DFT results

Within MS0, YRuGa (No. 189) is found to have a V/N of 18 Å^3/atom.
Within HSE06, Hf3TiC2Si2 (P3m1) is found to have a N(E) within ~0.2 eV of EF of 0.261 states/eV per atom.
Within PET-OMAD-S (machine-learned potential), Ca2MgIn3Zn6 (No. 107) (remark: doubtful: the cell and its end members may not have kept one structure) is found to have a mixing energy relative to CaMg2Zn3 and CaIn2Zn3 in the P4/mmm structure of -1.582 meV per atom.
Within PET-OMAD-S (machine-learned potential), Zn4S3Te (No. 160) (uniaxially strained by -1.5% along [0001]) (remark: without LO-TO splitting) is found to have a maximum zone-center phonon frequency (no LO-TO splitting) of 341 cm⁻¹.
NiPd3In4 (No. 229) was studied in r²SCAN, where its ρ equals 10.22 g/cm3, its mean nearest-neighbour distance equals 2.806 Å, its lattice parameter a equals 6.480 Å, its mean bond length at the Pd site for 8-fold coordination equals 2.806 Å and its mean bond length at the Ni site for 8-fold coordination equals 2.806 Å.
δ-AuSn (P63/mmc) was studied in HSE06, where its V/N equals 23 Å^3/atom. When it is measured, the volume is 22.35 Å³/atom (diffraction).
Cs2AgCl (No. 160) was studied in HSE06, where its E_f equals -1.0 eV/atom.
Ti4WCo5 (P4/mmm) was studied in SevenNet-0 (machine-learned potential), where its second-order elastic constant C11 equals 175.2 GPa, its second-order elastic constant C12 equals 175.1 GPa, its second-order elastic constant C13 equals 173.2 GPa, its second-order elastic constant C33 equals 200.8 GPa and its second-order elastic constant C44 equals 25.99 GPa.
Within r²SCAN, K2GaAlO4 (I-4) is found to have an E_f of -2.4 eV/atom.
SnGeO4 (Cmmm) (+3% biaxial strain in the (001) plane, other dimensions held) was studied in HSE06, where its calculated E_gap equals 2.3 eV.
CeZrPd2Sb2 (No. 12) (uniaxially strained by +1.5% along [11-20]) was studied in PBEsol, where its V/N equals 21 Å^3/atom.
Within CAM-B3LYP, Mg2Zn5Se7 (R3m) is found to have a calculated E_gap of 5.1 eV.
Within rVV10, IF3 (No. 36) (remark: doubtful; without LO-TO splitting) is found to have a maximum zone-center phonon frequency (no LO-TO splitting) of 538 cm⁻¹.
Within OFR2, CoAlGe (P4/nmm) (-1% biaxial strain in the (110) plane) is found to have a total magnetic moment per atom of 0.2 μ_B/atom.
Cd2Si3GeO10 (P-1) was studied in PBEsol, where its lowest zone-centre optic mode frequency (negative when imaginary) equals 67.11 cm⁻¹, its mean electronic dielectric constant ε∞ equals 3.750 and its mean long-wavelength refractive index equals 1.937.
SrMg2Ti2O7 (No. 44) (at 8 gigapascals) was studied in DD-r2SCANH+SOC, where its calculated E_gap equals 4.4 eV.